Sr2Mn3As2O2 (I4/mmm): calculated and measured properties

### Lattice constant a
| source | value | notes |
|---|---|---|
| DFT-PBEsol | 3.899 Å | calculated |
| expt. | 4.141 Å | 300 K, neutron powder diffraction |

### Debye temperature
| source | value | notes |
|---|---|---|
| DFT-r2SCAN | 386 K | calculated |
| expt. | 263 K | polycrystal, calorimetric, T^3 term of heat capacity |

### Lattice constant c
| source | value | notes |
|---|---|---|
| DFT-PBEsol | 18.43 Å | calculated |
| expt. | 18.822 Å | 300 K, neutron powder diffraction |
| expt. | 18.738 Å | 4 K, neutron powder diffraction |
| expt. | 18.818 Å | powder X-ray diffraction |